Calculated properties

- monoclinic C30H18 (C2/c), pressure: 8 GPa: HSE06+D3 volume per atom 7.9 A^3/atom; vs observed: C30H18 (C2/c) at ambient pressure: volume = 10.65 Å³/atom (296 K, diffraction)
- LaSnSbO6 (P312): HSE06 volume per atom 14.2 A^3/atom
- orthorhombic LiTaO3 (lithium metatantalate) (Pnma), pressure: 3 GPa: PET-OMat-S (machine-learned potential) volume per atom 10.2 A^3/atom; vs observed: LiTaO3 (R3c) at ambient pressure: volume = 10.57 Å³/atom (293 K, diffraction)
- tetragonal B5PBi2Sb2 (I-4m2): MACE-MPA-0 (machine-learned potential) volume per atom 17.8 A^3/atom